crystal & symmetry & case & theory & remark & result & expt. \\
\hline
CaCu5-type Co5La & - & biaxial ε∥ = -1.2%, (11-20) plane & PET-OMat-S (machine-learned potential) & - & average volume per atom 14.4 Å^3/atom & unstrained Co5La (P6/mmm): volume = 14.96 Å³/atom (diffraction) \\
rhombohedral Ga2PSb & R3m, no. 160 & - & r²SCAN & doubtful: it includes the strain energy of another functional's geometry & ΔHf -0.28 eV per atom & - \\
tetragonal Li4AsH & I4_1/a, no. 88 & - & PBE & - & min. optical phonon freq. at Γ (imag. as negative) 83.70 1/cm; mean electronic dielectric constant ε∞ 7.220; directionally averaged long-wavelength refractive index 2.687 & - \\
orthorhombic PdPtGe2 & Pmn2_1, no. 31 & ε_[100] = +1%, uniaxial & PBE & - & d_max from Pd to its first coordination shell 3.028 angstrom; average strain perpendicular to the loading direction -0.367 % & - \\
rhombohedral V2Zr2HfN5 & R-3m, no. 166 & - & PET-MAD-S 1.6 (machine-learned potential) & - & ΔHf -1.62 eV per atom & - \\
tetragonal SnGeSi14 & P-42m, no. 111 & - & r2SCAN+rVV10+SOC & - & directionally averaged hole effective mass (harmonic mean) 0.204 mₑ & - \\
tetragonal Zn2Ga & I4/mmm, no. 139 & - & PBE+D3 & doubtful: the k-mesh, or the interpolation on it, may be too coarse & density of electronic states g(E) within roughly 0.2 eV on either side of the Fermi level 0.263 states/eV per atom & - \\
MoWS4 & - & two-dimensional structure, in-plane uniaxial ε = +1%, ⊥ shortest lattice translation & LDA & - & IP 6.08 eV & - \\
tetragonal VNb4N5 & I4/m, no. 87 & - & SevenNet-l3i5 (machine-learned potential) & - & bulk modulus B 293 GPa & - \\
A15 GaV3 & - & spin polarisation off & r²SCAN & - & density of electronic states g(E) within roughly 0.2 eV on either side of the Fermi level 1.718 states/eV per atom; energy relative to the solution obtained from ferromagnetic initial spins 13.47 meV per V atom & - \\
hexagonal GaAgS2 & P-6m2, no. 187 & - & r2SCAN+D3(BJ) & - & average volume per atom 22.8 Å^3/atom & GaAgS2 (I-42d): volume = 21.15 Å³/atom (diffraction) \\
WC-type CrC & P-6m2, no. 187 & - & PBEsol & - & density of electronic states g(E) within roughly 0.2 eV on either side of the Fermi level 0.314 states/eV per atom; Fermi-surface average of vF 3.749 10⁵ m/s & - \\
Zr4Co7Ge6 & Im-3m & +2.4% biaxial strain in the (111) plane & SevenNet-0 (machine-learned potential) & - & average volume per atom 14.9 Å^3/atom & - \\
tetragonal NbTa & P4/nmm, no. 129 & - & PET-OMAD-S (machine-learned potential) & - & average volume per atom 17.6 Å^3/atom & - \\
monoclinic AlIn4P5 & Cm, no. 8 & ε_[010] = -2.25%, uniaxial & PBEsol & - & directionally averaged hole effective mass (harmonic mean) 0.176 mₑ; strain energy per atom 3.748 meV/atom; uniaxial stress (+ tensile, − compressive) -2.189 GPa & - \\
rhombohedral Ga4Cl7 & R-3m, no. 166 & external pressure of 6 GPa & rev-vdW-DF2 & - & electron effective mass m* 0.50 mₑ & - \\
tetragonal Zn4SSeTe2 & P-42m, no. 111 & - & Stillinger-Weber (force field) & without LO-TO splitting & highest-frequency Γ mode without LO–TO splitting 407 1/cm & - \\
Ge2CTe6 & C222 & - & PBEsol & - & D_calc 4.458 g/cm3; avg. NN distance rNN 2.402 angstrom; a 6.781 angstrom; b 13.38 angstrom; c-axis length 7.576 angstrom; average Te-site bond length (first coordination sphere) 2.425 angstrom & - \\
cubic BAs & F-43m & -1.6% biaxial strain in the (001) plane & GFN1-xTB (tight binding) & - & strain energy per atom 7.056 meV/atom; ⟨σ∥⟩ (tension positive) -5.542 GPa & - \\
rhombohedral In2NAs & R3m, no. 160 & - & PBE & - & D_calc 5.934 g/cm3; avg. NN distance rNN 2.322 angstrom; a 3.927 angstrom; c-axis length 20.02 angstrom; ⟨dNN⟩ (N site, 4-fold coordination) 2.300 angstrom & - \\
tetragonal ZnMgO2 & P4/mmm, no. 123 & -4.5% [100] uniaxial strain, lateral dimensions fixed & PBEsol & - & min. optical phonon freq. at Γ (imag. as negative) 185.7 1/cm; mean electronic dielectric constant ε∞ 4.163 & - \\
orthorhombic Ni5CuF12 & Cmmm, no. 65 & - & PBE+U & - & average volume per atom 11.5 Å^3/atom & - \\
orthorhombic PdHfSi & Pnma, no. 62 & - & r2SCAN+rVV10 & without LO-TO splitting & highest-frequency Γ mode without LO–TO splitting 369 1/cm & - \\
tetragonal NbAlSr2O6 & P4/mmm, no. 123 & biaxial ε∥ = -3%, (100) plane & rSCAN & doubtful & directionally averaged hole effective mass (harmonic mean) 1.262 mₑ & - \\
tetragonal TlTh2 & I4/mcm, no. 140 & - & r²SCAN & - & average volume per atom 31.2 Å^3/atom & - \\
cubic YF3 & Fm-3m, no. 225 & at the lattice parameters of BiF3 & mBJ & - & directionally averaged hole effective mass (harmonic mean) 3.903 mₑ & - \\
trigonal ReVS3Te & P3m1, no. 156 & - & r²SCAN & - & density of electronic states g(E) within roughly 0.2 eV on either side of the Fermi level 0.451 states/eV per atom; spin polarization P close to the Fermi level -4.56 %; maximum spin magnetic moment on a single atom 0.858 μB & - \\
cubic Fe3C4 & Fd-3m, no. 227 & at the lattice parameters of Fe3O4 & PBE & - & calculated electronic band gap 0.00 eV & - \\
GeSi4 & R3m & -1% biaxial strain in the (10-10) plane & GFN1-xTB (tight binding) & - & electron effective mass m* 0.34 mₑ & - \\
hexagonal Al3Cu3Ru2 & P-6m2, no. 187 & - & PBE & - & D_calc 6.731 g/cm3; avg. NN distance rNN 2.461 angstrom; a 4.181 angstrom; c-axis length 7.721 angstrom; ⟨dNN⟩ (Ru site, 11-fold coordination) 2.620 angstrom & - \\
rhombohedral NbAlCr2Te6 & R3, no. 146 & - & PET-OMat-S (machine-learned potential) & - & average volume per atom 25.5 Å^3/atom & - \\
CdZnSeTe & P3m1 & - & PBE & - & average volume per atom 29.2 Å^3/atom & - \\